r2SCAN+D4 run on alpha-Al2O3 (R-3c) finished: modulus of elasticity in shear (isotropic) = 168 GPa, isotropic modulus of elasticity E = 414 GPa, isotropic Poisson's ratio = 0.235, second-order elastic constant C11 = 507 GPa, second-order elastic constant C12 = 165 GPa, second-order elastic constant C13 = 122 GPa [measured: shear modulus 162 GPa (isotropic average), Young's modulus 390 GPa (99% Al2O3 ceramic), Poisson's ratio 0.23, C11 496 GPa (α, single crystal), C12 162.7 GPa, C13 115.5 GPa]
r2SCAN0 run on powellite (calcium molybdenum oxide) finished: modulus of elasticity in shear (isotropic) = 43.3 GPa, isotropic modulus of elasticity E = 111 GPa, isotropic Poisson's ratio = 0.287, second-order elastic constant C11 = 158 GPa, second-order elastic constant C12 = 67.1 GPa, second-order elastic constant C13 = 50.7 GPa [measured: shear modulus 40 GPa (tetragonal, single crystal, 298 K, Hill average of single-crystal constants, adiabatic, ultrasonic pulse), Young's modulus 103 GPa, Poisson's ratio 0.291 (293 K, Hill average from single-crystal elastic constants), C11 144 GPa (single crystal, 293 K), C12 66.4 GPa (tetragonal, single crystal, 298 K), C13 47 GPa (powellite, single crystal, 298 K)]
vdW-DF2 run on scheelite lithium gadolinium tetrafluoride finished: modulus of elasticity in shear (isotropic) = 30.9 GPa, isotropic modulus of elasticity E = 81.6 GPa, isotropic Poisson's ratio = 0.321, second-order elastic constant C11 = 107 GPa, second-order elastic constant C12 = 51.6 GPa, second-order elastic constant C13 = 58.1 GPa
SCAN run on fluorite calcium difluoride finished: modulus of elasticity in shear (isotropic) = 44.8 GPa, isotropic modulus of elasticity E = 116 GPa, isotropic Poisson's ratio = 0.292, second-order elastic constant C11 = 176 GPa, second-order elastic constant C12 = 51.4 GPa, second-order elastic constant C13 = 51.4 GPa [measured: shear modulus 41.8 GPa (fluorite, isotropic polycrystalline average), Young's modulus 96.5 GPa (single crystal), Poisson's ratio 0.29 (fluorite), C11 164.94 GPa (single crystal, 295.5 K), C12 46.75 GPa]